Calculated properties

Q: What does GW (G₀W₀@PBE) give for ordered Sc0.5Al0.5N (space group P4/mmm) (+1% biaxial strain in the (110) plane)?
A: The theoretical smallest direct gap is 1.717 eV.

In experiments on As2O3 (monoclinic, P21/c), the band gap is 4.0 eV.
Q: What does PBE give for As2O3 (arsenic trioxide) (space group P-3m1)?
A: The theoretical smallest direct gap is 1.681 eV.

Task: estimate the HSE06 result for Sc2InYN4 (space group Cmmm).
Answer: theoretical smallest direct gap 1.853 eV

When GeO2 (P3121) is measured, the band gap is 6.6 eV (hexagonal, quartz type).
Task: estimate the mBJ result for α-quartz germanium dioxide.
Answer: theoretical smallest direct gap 5.882 eV

Measurements on W0.5Mo0.5SSe (alloy, P63/mmc) find an optical gap of 1.74 eV (nanostructure, UV-Vis absorbance).
Task: estimate the GFN1-xTB (tight binding) result for ordered W0.5Mo0.5SSe (space group Pm) (+4.5% uniaxial strain along [100]).
Answer: theoretical smallest direct gap 1.439 eV

Q: What does rev-vdW-DF2 give for PbZnGeSe4 (space group I-4) (on the lattice of PbZnSiSe4)?
A: The theoretical smallest direct gap is 1.045 eV.

Task: estimate the HSE06@PBE result for Cs2PbO3 (space group Cmcm).
Answer: theoretical smallest direct gap 2.972 eV

Task: estimate the LDA result for vacancy-ordered double perovskite cesium hexachloroplumbate(IV) (at 6 GPa).
Answer: theoretical smallest direct gap 0.584 eV

As measured, unstrained CdSe (zincblende, F-43m) has a band gap of 1.67 eV.
Q: What does PBE+D3(BJ) give for zincblende cadmium selenide (space group F-43m) (+1.5% biaxial strain in the (111) plane)?
A: The theoretical smallest direct gap is 0.438 eV.

Task: estimate the GW (G₀W₀@PBE) result for tetragonal YOCl (space group P4/nmm) (+2.25% shear strain between [001] and [100]).
Answer: theoretical smallest direct gap 6.838 eV

Q: What does B3LYP give for Y2VPO8 (space group I-4m2) (-1% biaxial strain in the (001) plane)?
A: The theoretical smallest direct gap is 4.865 eV.

Q: What does r2SCAN give for a free-standing 2D crystal of WTeSe?
A: The theoretical smallest direct gap is 1.369 eV.

Q: What does GW (G₀W₀@PBE) give for YSeH (space group P-6m2) (+2.4% uniaxial strain along [11-20], other dimensions held)?
A: The theoretical smallest direct gap is 2.846 eV.

Task: estimate the GW (G₀W₀@PBE) result for LaAgOS (lanthanum silver oxysulfide) (space group P3m1).
Answer: theoretical smallest direct gap 0.909 eV

In the lab, unstrained BaTiO3 (tetragonal, P4mm) shows a smallest direct gap of 3.13 eV (single crystal, 298 K, from k^2 extrapolation, optical absorption edge).
Task: estimate the GW (G₀W₀@PBEsol) result for tetragonal barium titanate (+1.5% biaxial strain in the (001) plane, other dimensions held).
Answer: theoretical smallest direct gap 3.679 eV

Task: estimate the PBE result for Ga2AlSb3 (space group Imm2).
Answer: theoretical smallest direct gap 0.529 eV

When GaAl3N4 (alloy, P63mc) is measured, the band gap is 5.2 eV (film, doped, 295 K, photoluminescence).
Q: What does PBEsol0 give for GaAl3N4 (space group P-43m) (+1.8% shear strain between [001] and [110])?
A: The theoretical smallest direct gap is 5.217 eV.

Task: estimate the MS2 result for MoSeTe (space group P-6m2).
Answer: theoretical smallest direct gap 0.615 eV

In the lab, SrTiO3 (Pm-3m) shows a smallest direct gap of 3.77 eV (cubic perovskite, single crystal, 300 K, spectroscopic ellipsometry).
Q: What does PBE+U give for cubic strontium titanate?
A: The theoretical smallest direct gap is 2.695 eV.

Task: estimate the PBEsol result for ScGaAl2N4 (space group Cm).
Answer: theoretical smallest direct gap 3.248 eV

Task: estimate the SCAN result for ordered Ge0.5Sn2.5N4 (space group Pm).
Answer: theoretical smallest direct gap 0.734 eV

Q: What does GW (G₀W₀@PBE) give for RbTaO3 (space group R3m)?
A: The theoretical smallest direct gap is 4.461 eV.

Task: estimate the rev-vdW-DF2 result for AlB3N4 (space group Pmm2) (at 2 GPa).
Answer: theoretical smallest direct gap 3.056 eV

Task: estimate the PBE+D2 result for BAl2N3 (space group P3m1) (at 6 GPa).
Answer: theoretical smallest direct gap 4.076 eV